Calculations on ordered PbHg2Se1.5S1.5 (space group P1, no. 1) (under biaxial strain of +1% in the (001) plane) with GW (G0W0 from HSE06) yield a calculated direct gap Eg,dir of 2.376 eV.

With PET-OMat-S (machine-learned potential), we obtain for anti-CdI2-type Ti2O (space group P-3m1, no. 164) a lowest Γ-point phonon frequency excluding acoustic modes (imaginary reported as negative) of 152.3 cm⁻¹.

With PET-OMAD-S (machine-learned potential), we obtain for InAlPSb (space group P2221) an elastic-constant Debye temperature TD of 267.5 K.

With SOGGA, we obtain for NbTi3C2Si2 (space group Pmm2, no. 25) a density of states within about 0.2 eV of the Fermi energy of 0.653 states/eV per atom.

Calculations on TaPd (space group P4/nmm, no. 129) (under biaxial strain of -3% in the (001) plane) with EAM (force field) (remark: doubtful: it relaxed to a cell whose proportions differ from the given one's by over 8%; without LO-TO splitting) yield a highest optical phonon frequency at Γ of 175 cm⁻¹.

With WC, we obtain for NaCaYF6 (space group P3) an enthalpy of formation of -3.79 eV per atom.

With DFT (r2SCAN), we obtain for Ta2Nb2CN (space group P3m1, no. 156) (under biaxial strain of -1% in the (0001) plane) a lattice parameter a of 3.085 Å, a c of 9.869 Å, a theoretical density of 11.71 g cm⁻³, a mean NN distance of 2.173 Å, a d_min(Ta–first shell) of 2.157 Å and a d_max from Ta to its first coordination shell of 2.175 Å.

With hybrid DFT (HSE06), we obtain for NaICl2 (space group P63/mmc) an enthalpy of formation of -1.07 eV per atom.

With hybrid DFT (HSE06), we obtain for Sc4Zr2Al2ON (space group I4/mmm) (on the lattice of Sc4Zr2In2ON) a density of states within about 0.2 eV of the Fermi energy of 0.565 states/eV per atom.

With hybrid DFT (HSE06), we obtain for YScNi4Ga2 (space group P-6m2, no. 187) a density of states within about 0.2 eV of the Fermi energy of 0.469 states/eV per atom.

With DFT-PBEsol, we obtain for Ti2TaRe3 (space group P3m1, no. 156) a ρ(300 K) of 12.1 μΩ-cm.

With DFT (LDA), we obtain for YTiN2 (space group R-3m, no. 166) a density of states within about 0.2 eV of the Fermi energy of 0.308 states/eV per atom and an average band velocity magnitude at EF of 6.107 10⁵ m/s.

Calculations on ScTaO4 (space group C2/m, no. 12) with DFT (r2SCAN) (remark: doubtful) yield a hole conductivity effective mass (directional harmonic mean) of 6.934 m_0.

With hybrid DFT (HSE06), we obtain for ScRh3B2 (space group P6/mmm, no. 191) (+3% [0001]/[1-100] shear strain) (remark: without LO-TO splitting) a highest optical phonon frequency at Γ of 660 cm⁻¹.

Calculations on Hg3SSe2 (space group P3m1, no. 156) (under an applied pressure of 2 GPa) with PET-OMat-S (machine-learned potential) (remark: without LO-TO splitting) yield a highest optical phonon frequency at Γ of 265 cm⁻¹.

Calculations on Ru4PtNi (space group Cmmm, no. 65) with DFT (LDA) yield a calculated band gap of 0.00 eV.

Calculations on AgSiP (space group R3m) with PET-OMat-S+D3(BJ) (machine-learned potential) (remark: without LO-TO splitting) yield a highest optical phonon frequency at Γ of 530 cm⁻¹.

Calculations on Ac2NOBr (space group I-4m2, no. 119) with DFT-PBEsol yield a V/N of 24.2 Å³/atom.

Calculations on KTaO3 (space group Cmmm, no. 65) with DFT (LDA) (remark: doubtful: it includes the strain energy of another functional's geometry) yield an enthalpy of formation of -2.98 eV per atom. Experiment gives KTaO3 (perovskite, Pm-3m) a formation enthalpy of -1408 kJ/mol, or -2.919 eV/atom (powder, calorimetry).

Calculations on Ti3Mo2WB6 (space group C2, no. 5) with DFT (r2SCAN) (remark: without LO-TO splitting) yield a highest optical phonon frequency at Γ of 723 cm⁻¹.

Calculations on Heusler ScPd2In with optB88-vdW yield a V/N of 17.8 Å³/atom.

Calculations on Cd6S5Se (space group P31m, no. 157) with PET-OMat-S (machine-learned potential) yield a lowest Γ-point phonon frequency excluding acoustic modes (imaginary reported as negative) of 41.84 cm⁻¹, an isotropic average of the lattice thermal conductivity tensor at 300 K of 9.871 W m⁻¹ K⁻¹, a lattice thermal conductivity κ⊥ (normal to c) at 300 K of 9.339 W m⁻¹ K⁻¹, a c-axis component of the lattice thermal conductivity tensor at 300 K of 10.94 W m⁻¹ K⁻¹ and a directionally averaged lattice thermal conductivity at 300 K without isotope scattering of 10.15 W m⁻¹ K⁻¹.

Calculations on RbO3Cl (space group R3m, no. 160) (in the unit cell of CsO3Cl) with RS-DDH yield a calculated direct gap Eg,dir of 9.582 eV.

Calculations on BaRh6Si4 (space group P-6m2, no. 187) with DFT-PBEsol yield a V/N of 14.8 Å³/atom.